Calculated properties

rutile (titanium(IV) oxide), -3% (001) biaxial strain / GGA-PBEsol / average volume per atom 10.0 Å³/atom; vs measured: unstrained TiO2 (P42/mnm): volume 10.38 Å³/atom (diffraction)
CoPd [P4/mmm] / MEAM (force field) / average volume per atom 12.9 Å³/atom
Cu$_{4}$ScY$_{3}$ [Im$\bar{3}$m], -1% (111) biaxial strain / GGA-PBE / average volume per atom 19.9 Å³/atom
Zr$_{3}$LaSi$_{4}$ [Pm], -0.75% (001) biaxial strain / GGA-PBE / average volume per atom 19.5 Å³/atom
rutile germanium oxide / GGA-PBE / average volume per atom 9.8 Å³/atom; vs measured: volume 9.26 Å³/atom (diffraction)
γ-Zn$_{3}$P$_{2}$O$_{8}$, +1% axial strain in the [010] direction / PET-OMAD-S (machine-learned potential) / average volume per atom 12.4 Å³/atom; vs measured: unstrained Zn3P2O8 (C2/c): volume 12.80 Å³/atom (diffraction)
Ta$_{2}$LiNaO$_{6}$ [R3], -3% (10$\bar{1}$0) biaxial strain / SevenNet-l3i5 (machine-learned potential) / average volume per atom 11.2 Å³/atom
SrSnO$_{3}$ (strontium tin oxide) [Pm$\bar{3}$m], at 20 gigapascals / DFT-LDA / average volume per atom 11.8 Å³/atom; vs measured: SrSnO3 (Pnma) at ambient pressure: volume 13.13 Å³/atom (diffraction)
Fe$_{2}$BaPSb [I4mm] / GGA-PBE / average volume per atom 21.2 Å³/atom
AuNa$_{2}$KO$_{2}$ [I4mm] / PBE+D3(BJ) / average volume per atom 18.3 Å³/atom; vs measured: AuNa2KO2 (Pnnm): volume 18.71 Å³/atom (diffraction)
BeCd2S2Se [P3m1] / r²SCAN / average volume per atom 22.7 Å³/atom
ordered Na$_{0.5}$Li$_{0.5}$O [P3m1] / GGA-PBEsol / average volume per atom 10.4 Å³/atom